DFT results

formula	symmetry	system	observed	method	remark	top zone-centre optical mode [1/cm]
Ga3In2P2As3	No. 44	(001) plane strained biaxially by +2%, remaining dimensions unchanged	-	PBEsol	without LO-TO splitting	324
AlInSc3N5	No. 107	-	-	PET-MAD-S 1.6 (machine-learned potential)	without LO-TO splitting	782
Zn2BC2	No. 139	-	-	HSE06	without LO-TO splitting	1532
Bi2InGa	No. 160	-	-	HSE06	without LO-TO splitting	177
BaInCu2	R3m	-	-	PBEsol	without LO-TO splitting	191
AlGa3As2Sb2	No. 156	-	-	PET-MAD-S 1.6 (machine-learned potential)	without LO-TO splitting	366
BaCaNi	P21/m	+1% uniaxial strain along [100]	-	r²SCAN	without LO-TO splitting	177
HfBaAs2O8	No. 147	-	-	PBEsol	without LO-TO splitting	953
WTaGe	No. 129	-	-	HSE06	without LO-TO splitting	269
Ni5Ta	No. 216	+2.4% uniaxial deformation along [111], cell otherwise fixed	-	EAM (force field)	without LO-TO splitting	447
PbGe8Si3	P3m1	-	-	SOGGA	without LO-TO splitting	382
BN	No. 42	+1.8% [001]/[010] shear strain	unstrained BN (hexagonal, AA' stacking, P63/mmc): highest zone-centre phonon 1367 cm⁻¹ (infrared spectroscopy)	BEEF-vdW	doubtful: it relaxed to a cell whose proportions differ from the given one's by over 8%; without LO-TO splitting	1334
SnAlAg2Ba	No. 44	-	-	PET-OMat-S (machine-learned potential)	without LO-TO splitting	250
Ir2RhZn	Pmm2	-	-	PET-OMat-S (machine-learned potential)	without LO-TO splitting	209
TaNb2Cr2Mo	Cmmm	+1.2% biaxial strain in the (010) plane	-	CHGNet 0.3.0 (machine-learned potential)	without LO-TO splitting	246
cotunnite-type CaH2	No. 62	-	-	PBEsol	without LO-TO splitting	1141